Calculated properties

[SevenNet-l3i5+D3(BJ) (machine-learned potential)] SrPbTi₂O₆ in I4̄2m, +3% uniaxial strain along [001]: atomic volume = 12.3 Å^3/atom
[MACE-MPA-0+D3(BJ) (machine-learned potential)] BiIn₂GaO₆ in R3 (remark: without LO-TO splitting): highest optical phonon frequency at Γ = 595 cm⁻¹
[GGA-PBE] Cd₂SSe in R3m, at 3 GPa: cell parameter a = 4.210 Å, cell parameter along the c axis = 20.67 Å, mass per unit volume = 5.272 g/cc, ⟨dNN⟩ = 2.553 Å, average Cd-site bond length (4 nearest neighbors) = 2.581 Å
[PBE+D3(BJ)] GaInSb2 in F-43m (remark: doubtful: it includes the strain energy of another functional's geometry): E − E(P4̄m2 ordering) = 6.482 meV atom⁻¹
[DFT-LDA] V4Zn5 in I4/mmm, +1.6% biaxial strain in the (001) plane: DOS near EF (about ±0.2 eV) = 0.599 states/eV per atom, energy relative to the unstrained structure = 3.017 meV atom⁻¹, mean in-plane stress σ∥ (positive = tensile) = 2.909 GPa
[DFT-LDA] Pb2SSe in R-3m: atomic volume = 26.1 Å^3/atom
[GGA-PBE] NiN in F4̄3m: theoretical band gap Eg = 0.00 eV
[DFT-LDA] Pb₄SeTe₃ in R3̄m, -2.4% biaxial strain in the (0001) plane: cell parameter a = 4.351 Å, cell parameter along the c axis = 44.81 Å, mass per unit volume = 8.751 g/cc, ⟨dNN⟩ = 3.113 Å, shortest bond length from Te to its first coordination sphere = 3.164 Å, first-shell Te bond distance (max.) = 3.169 Å
[PBE+D3(BJ)] VPt₂Se₄Te₂ in P3̄m1, -2% biaxial strain in the (0001) plane: magnetization M = 0.16 Bohr magnetons per atom
[GGA-PBEsol] Ga₂NSb in P3m1: theoretical band gap Eg = 0.00 eV
[DFT-LDA] SnSi₂Ge₃ in I4̄m2 (remark: doubtful: the gap is so narrow that the bands may be inverted): CBM effective mass = 0.28 m_0
[GGA-PBE] K₂CuAs in Cmcm, at 4.5 GPa: first-shell Cu bond distance (max.) = 2.325 Å, volume change = -14.23 %
[PET-MAD-S 1.6 (machine-learned potential)] GeSi₄C₅ in Imm2: enthalpy of formation = -0.20 eV per atom
[GGA-PBEsol] Al3P2As in Imm2, on the lattice of Ga3P2As: minimum optical phonon frequency ω_min at the Γ point (imaginary modes negative) = 104.0 cm⁻¹, average electronic part of the relative permittivity = 8.661, direction-averaged n(0) = 2.943
[GGA-PBEsol] zinc-blende InP in F-43m, -3% biaxial strain in the (001) plane (remark: without LO-TO splitting): highest optical phonon frequency at Γ = 315 cm⁻¹ [observed: unstrained InP (zinc blende, F-43m): highest zone-centre phonon 305 cm⁻¹ (single crystal, 300 K, Raman scattering)]
[r²SCAN] Ba3MgNb2O9 in P-3m1, -3.6% uniaxial strain along [0001]: atomic volume = 13.4 Å^3/atom [observed: unstrained Ba3MgNb2O9 (P-3m1): volume 13.65 Å³/atom (diffraction)]